At the revPBE+D3 level, CdCl2 (space group R-3m, No. 166) (remark: the highest polar mode's) shows a Γ-point TO mode frequency of 200 cm⁻¹.
In experiments on HoO4V (I41/amd), the volume is 12.98 Å³/atom (diffraction). According to DFT (PBE), zircon-type HoO4V has a cell volume per atom of 13.4 Å³/atom.
In the lab, NdO4V (I41/amd) shows a = 7.331, c = 6.436 Å (powder). According to BEEF-vdW, NdO4V (space group I41/amd, No. 141) has a lattice parameter along the a axis of 7.447 Å and a cell parameter along the c axis of 6.497 Å.
Experiment gives BMn (Pnma) a formation enthalpy of -75.31 kJ/mol, or -0.3903 eV/atom (298 K). At the AM05 level, FeB-type BMn (space group Pnma, No. 62) shows an E_form of -0.57 eV atom⁻¹.
In experiments on Bi12GeO20 (I23), the shear modulus is 34.95 GPa (cubic, single crystal, 295 K, Hill average of single-crystal constants, adiabatic, resonance), the Young's modulus is 82 GPa, the Poisson's ratio is 0.216 (cubic, single crystal, 295 K, Hill average of single-crystal constants, adiabatic, resonance), the C11 is 128 GPa (single crystal, constant electric field) and the C12 is 30.5 GPa (single crystal, constant electric field). According to DFT (PBE), Bi12GeO20 (space group I23, No. 197) has a rigidity modulus μ of the isotropic aggregate of 27.4 GPa, a Young's modulus (isotropic average) of 69.5 GPa, an isotropic Poisson's ratio of 0.267, a stiffness matrix element C11 of 103 GPa, a stiffness matrix element C12 of 23.3 GPa and a stiffness matrix element C13 of 23.3 GPa.
Experimentally, InP (F-43m) has a formation enthalpy of -88.7 kJ/mol (298 K). According to rev-vdW-DF2, InP has an E_form of -0.20 eV atom⁻¹.
Experimentally, Cl2Yb (Pbca) has a volume of 25.61 Å³/atom (diffraction). At the revTPSS level, Cl2Yb (space group Pbca, No. 61) shows a cell volume per atom of 24.6 Å³/atom.
According to rVV10, zircon-type EuO4V has a spin contribution to the Eu magnetic moment of 5.99 μB.